{"formula": "PtPd5Si3 (010) surface", "sg": "Amm2", "case": "11.2 Å thick film", "xc": "DFT (PBE)", "theoretical band gap [eV]": 0.00}
{"formula": "SbTe2I (001) surface", "sg": "Pmma", "case": "17.0 Å thick film", "xc": "r2SCAN meta-GGA", "density of states within about 0.2 eV of the Fermi level [states/eV per atom]": 0.203}
{"formula": "ordered Cd0.5Zn0.5Sn0.5Ge0.5O3", "sg": "R3", "xc": "DFT (PBE)", "mean electron effective mass [electron masses]": 0.21}
{"formula": "ZrMoSe4", "sg": "P-6m2", "case": "Te_Se center (next to 3 Zr), substitution level 1/16", "xc": "GFN1-xTB (tight binding)", "remark": "doubtful: it relaxed to a cell whose proportions differ from the given one's by over 8%", "density of states within about 0.4 eV of the Fermi level [states/eV per atom]": 0.446}
{"formula": "Sn2GeS3Se3", "sg": "P31m", "xc": "PBE+D3(BJ)", "remark": "doubtful", "hole mass (harmonic mean over directions) [m_e]": 0.561}
{"formula": "MnP-type NiSi", "sg": "Pnma", "xc": "PET-OMat-S (machine-learned potential)", "formation energy [eV per atom]": -0.48, "experimental value": "formation enthalpy = -20.6 kcal/mol (298 K)"}
{"formula": "B1 AgCl (001) surface", "case": "10.9 Å thick film", "xc": "r2SCAN meta-GGA", "ionization potential [eV]": 5.60, "experimental value": "AgCl (Fm-3m): ionisation energy = 6 eV (photoemission threshold)"}
{"formula": "Ti2PtNiSi2", "sg": "Pmc2_1", "case": "Ti_Pt⁰ center, supercell of 24 atoms", "xc": "DFT (PBE)", "mean outward shift of the defect site's first shell of neighbours [Å]": -0.003, "largest shift of a host atom [Å]": 0.086}
{"formula": "ordered InSb0.25As0.75", "sg": "P-43m", "xc": "RPBE+D3", "energy of mixing from InAs and InSb in the F-43m structure [meV/atom]": 15.89}
{"formula": "ordered PdPtGe0.5Si1.5", "sg": "Pm", "case": "V_Pt⁰ center (next to 2 Ge, 4 Pd and 4 Si), 32-atom supercell, referenced to the pure elements", "xc": "PET-OMAD-S (machine-learned potential)", "formation energy [eV]": 2.22}
{"formula": "Pb4SnSe4Te", "sg": "R3m", "case": "Br_Se center (site 3 of 4), 25% Br-doped", "xc": "DFT (PBEsol)", "theoretical gap between filled and empty levels [eV]": 0.000}
{"formula": "CuAu-type LiBi", "xc": "rSCAN", "mean Fermi velocity [10⁵ m/s]": 14.61}
{"formula": "Nb2WCN2", "sg": "P3m1", "case": "V_Nb⁰ center (next to 3 C and 3 N), supercell of 24 atoms", "xc": "RPBE", "density of states within about 0.4 eV of the Fermi level [states/eV per atom]": 0.220}
{"formula": "YSc3O6", "sg": "R3", "xc": "HSEsol", "theoretical band gap [eV]": 6.02}
{"formula": "Ni3Fe", "case": "(111) surface slab, thickness ≈ 8 Å", "xc": "AM05", "density of states within about 0.2 eV of the Fermi level [states/eV per atom]": 0.844, "largest spin moment on one atom [μB]": 2.944}
{"formula": "RuCoGeSi (100) surface", "sg": "P2_1", "case": "9.2 Å thick film", "xc": "DFT-LDA", "remark": "doubtful", "work function [eV]": 4.58}
{"formula": "rutile MoO2", "sg": "P4_2/mnm", "case": "H_i⁰ center, supercell of 24 atoms", "xc": "DFT (PBE)", "largest shift of a host atom [Å]": 0.295}
{"formula": "O3-NaCoO2", "case": "Li_i⁰ center, supercell of 28 atoms", "xc": "DFT (PBEsol)", "remark": "doubtful: the moment doesn't fit the electron count, so bands are partly filled on this k-mesh", "net spin moment of the cell [μB]": 0.812, "largest spin moment on one atom [μB]": 0.154}
{"formula": "K", "sg": "Im-3m", "case": "(110) surface, 7.4 Å film", "xc": "DFT (PBEsol)", "surface energy [J/m²]": 0.12, "experimental value": "K (Im-3m): mean surface energy = 0.12 J/m²"}
{"formula": "GaAl2N3 (100) surface", "sg": "Cmc2_1", "case": "9.4 Å thick film", "xc": "HSE06@PBE", "theoretical band gap [eV]": 3.94, "experimental value": "GaAl2N3 (alloy, P63mc): band gap = 4.87 eV (film, optical transmittance and reflectance)"}
{"formula": "SiGeC2", "sg": "P-4m2", "case": "As substituting for C (next to 4 Si), 1 in 16", "xc": "r2SCAN meta-GGA", "lattice constant a [Å]": 3.208, "lattice constant c [Å]": 9.035, "mean distance from the doped site to its 4 nearest neighbours [Å]": 2.239, "change in volume per atom [%]": 4.626}
{"formula": "beta-tin Si (001) surface", "sg": "I4_1/amd", "case": "12.4 Å thick film", "xc": "DFT (PBEsol)", "mean distance to the nearest neighbour [Å]": 2.444, "distance between the film's outermost nuclei [Å]": 11.82, "shortest distance between two atoms [Å]": 2.402}
{"formula": "ordered W0.5Mo0.5SeTe", "sg": "P3m1", "case": "Bi_Te center (next to 3 W), substitution level 1/8", "xc": "HSE06 hybrid DFT", "theoretical widest gap near the Fermi level [eV]": 0.672, "theoretical gap between filled and empty levels [eV]": 0.000}
{"formula": "TiSi (010) surface", "sg": "Cmmm", "case": "22.7 Å thick film", "xc": "DFT (PBEsol)", "surface energy [J/m²]": 1.38}
{"formula": "VMoS2Se2", "sg": "P-6m2", "xc": "optB88-vdW", "density of states within about 0.4 eV of the Fermi level [states/eV per atom]": 0.247, "spin polarisation near the Fermi level [%]": -13.47, "largest spin moment on one atom [μB]": 0.888}
{"formula": "ordered Cd0.4Zn0.6Se0.6Te0.4", "sg": "Cm", "xc": "DFT (PBEsol)", "lattice constant a [Å]": 7.315, "lattice constant b [Å]": 4.223, "lattice constant c [Å]": 17.57}
{"formula": "TaSTe", "sg": "I-4m2", "case": "neutral Ta interstitial, 24-atom cell", "xc": "r2SCAN meta-GGA", "largest shift of a host atom [Å]": 0.268}
{"formula": "CuAuSn", "case": "(001) film, about 13 Å thick, with Sb for the outermost Sn", "xc": "AM05", "work function [eV]": 4.49}
{"formula": "ordered Mg0.5Zn0.5O", "sg": "P4/mmm", "case": "V_Zn⁰ center, +3% biaxial strain in the (001) plane, 32-atom supercell", "xc": "DFT (PBE)", "remark": "doubtful: the moment doesn't fit the electron count, so bands are partly filled on this k-mesh", "net spin moment of the cell [μB]": 0.520, "largest spin moment on one atom [μB]": 0.053}
{"formula": "TiSi2", "case": "(001) surface slab, thickness ≈ 11 Å", "xc": "DFT (PBE)", "work function [eV]": 3.46}
{"formula": "ordered AlP0.4As0.6", "sg": "Cm", "xc": "PET-OMAD-S (machine-learned potential)", "volume [Å³ per atom]": 21.9}
{"formula": "HfSiSe", "sg": "P4/nmm", "case": "C substituting for Se, under -1% of biaxial strain in the (001) plane, 1 in 16", "xc": "AM05", "remark": "doubtful: it includes the strain energy of another functional's geometry", "substitution energy [eV]": 3.57}